- TiNbMo6 (space group P4/mmm): v2-sregTM computed band gap 0.0 eV
- HfRhZn2 (space group Cmm2): DFT-LDA computed band gap 0.0 eV
- (110)-oriented Rh3Cu7 surface (space group C2/m), film thickness 3.5 Å: HISS computed band gap 0.0 eV
- Sr2AuN (space group R-3m): GGA-PBEsol computed band gap 0.5 eV
- ordered SrMg0.5Zn0.5, (110)-oriented slab, roughly 8 Å in thickness, outermost Mg sites occupied by Tl: HSE06 hybrid DFT computed band gap 0.0 eV
- (110)-oriented FeNiZn2 surface (space group P4/mmm), film thickness 3.7 Å: HSE06 hybrid DFT computed band gap 0.0 eV
- FeCoHfSi2 (space group I-4m2): HISS computed band gap 0.0 eV
- (101)-oriented WMo4Si3 surface (space group I4/mcm), film thickness 4.4 Å: MVS computed band gap 0.0 eV
- (100)-oriented Mg3S2Se surface (space group Immm), film thickness 5.6 Å: GW (G0W0 from PBEsol) computed band gap 2.1 eV
- K4IBrCl2F4 (space group Amm2): GW (G0W0 from HSE06) computed band gap 5.9 eV
- HfZrRuRh (space group F-43m): HISS+SOC computed band gap 0.0 eV
- MgMnCu2S4 (space group I-42m): HSE06 hybrid DFT computed band gap 0.0 eV
- orthorhombic WTe2: mBEEF computed band gap 0.0 eV [experiment: WTe2 (6-layer polytype, Pmn21): band gap = 0.03 eV (film, doped, 2 layers, 10 K, ARPES)]
- ZnS2C2O6F6 (space group R-3), sheet, 1 layer: HSEsol computed band gap 8.0 eV
- Au2Cu3InSn6 (space group P-3m1): HSE06 hybrid DFT computed band gap 0.0 eV
- Sc5Pd4Zn (space group P4/mmm): HSE06 hybrid DFT computed band gap 0.0 eV
- KSrBi (space group P4/nmm): HSE06 hybrid DFT computed band gap 1.2 eV
- (101)-oriented MnGe2 surface (space group I4/mcm), film thickness 13.2 Å: HSE06 hybrid DFT computed band gap 0.0 eV
- (110)-oriented Hf5MoRu4 surface (space group P4/mmm), film thickness 6.8 Å: r²SCAN+D3(BJ)-ATM computed band gap 0.0 eV
- CaNbRh2, (110)-oriented slab, ca. 9 Å thick, in the ordered crystal's own setting, outermost Ca sites occupied by Li: HSE06 hybrid DFT computed band gap 0.0 eV
- (10-10)-oriented La6In2Sb surface (space group P-62m), film thickness 22.6 Å: HSE06 hybrid DFT computed band gap 0.0 eV
- BaSr8Ca4, (100)-oriented slab, around 7 Å in thickness, indices relative to the ordered structure's axes: HSE06 hybrid DFT computed band gap 0.0 eV
- Y2ZrRh3 (space group P-3m1), (10-10) surface, 4.1 Å film: GGA-PBEsol computed band gap 0.0 eV
- Ti2GaN (space group R3m): r2SCAN meta-GGA computed band gap 0.0 eV